Simulation summary

Calculations on O3 Pb1 Sn1 (space group Amm2) (+0.75% biaxial strain in the (010) plane) with LDA yield an E$_{strain}$ of 1.196 meV per atom and an average in-plane stress (tensile positive) of 1.914 GPa.

Calculations on CsCl-type MgAg with LDA yield a volume of 17 A^3/atom. Measurements on it find a volume of 18.00 Å³/atom (diffraction).

With vdW-DF-cx, we obtain for Au1 Zn2 (space group I4/mmm) (+1.5% uniaxial strain along [110]) a volume of 15 A^3/atom.

With PBE, we obtain for Br1 N1 Sr2 (space group R$\bar{3}$m) a volume of 25 A^3/atom. In experiments on it, the volume is 24.37 Å³/atom (diffraction).

With r2SCAN, we obtain for Al1 As1 In1 P1 (space group P3m1) (-0.8% biaxial strain in the (0001) plane) a calculated E$_{gap}$ of 1.1 eV.

Calculations on PbS (space group Fm-3m) (on the lattice of PbSe) with PBEsol yield an average nearest-neighbor distance of 3.049 Å and a mean distance between the sulfur site and the 6 closest atoms of 3.049 Å.

With PBEsol, we obtain for AgCo2Ni (space group Pmm2) a magnetic moment of 1.0 μ_B/atom.

With r2SCAN, we obtain for Ag2 Cu8 Ta1 Y1 (space group R3m) (+2% biaxial strain in the (0001) plane) a volume of 14 A^3/atom.

Calculations on As1 Ga3 P2 (space group P3m1) with PBE yield a volume of 22 A^3/atom.

Calculations on MgGeN2 (space group R3m) with PW91 yield a lowest q = 0 optical phonon frequency ν$_{opt}$ (minus sign if imaginary) of 154.4 cm⁻¹.

Calculations on Al1 In1 P2 (space group P$\bar{4}$m2) with PBEsol yield a volume of 23 A^3/atom.

Calculations on Hf3 O8 V1 (space group C2/m) with PBEsol (remark: doubtful) yield a N(E) within ~0.4 eV of E$_F$ of 0.278 states/eV per atom and a spin polarization near E$_F$ of 99.17 %.

With PBE+U, we obtain for Gd2 Mn3 Ru1 (space group Ama2) a largest single-site spin moment (m$_{max}$) of 6.980 μ_B.

With SevenNet-0 (machine-learned potential), we obtain for Hf1 O6 Pb2 Sn1 (space group P4mm) a structural energy difference relative to the P4/mmm form of -22.81 meV per atom.

Calculations on Hg5 Se2 Te3 (space group I$\bar{4}$m2) with PBE0 yield a calculated E$_{gap}$ of 0.4 eV.

With PBE, we obtain for Cu3 S1 Se2 (space group Cmcm) a volume of 19 A^3/atom.